formula  symmetry  expt.  functional  atomic volume [Å^3/atom]
TiV2O7  #1  -  r²SCAN+U  12.0
Tc4Os4CN  #166  -  r2SCAN meta-GGA  12.3
Pb2Bi  #164  -  r2SCAN meta-GGA  31.3
NbAl3B8  #191  -  r2SCAN meta-GGA  8.6
potassium orthovanadate  #198  K3VO4 (I-42m): volume 17.82 Å³/atom (diffraction)  r²SCAN+U  17.7
LaIr4Sn3Sb9  #146  -  r²SCAN+rVV10  23.9
PbTh2O2  #164  -  r2SCAN meta-GGA  22.1
pyrite-type MgTe2  Pa-3  volume 28.89 Å³/atom (diffraction)  r²SCAN+rVV10  29.1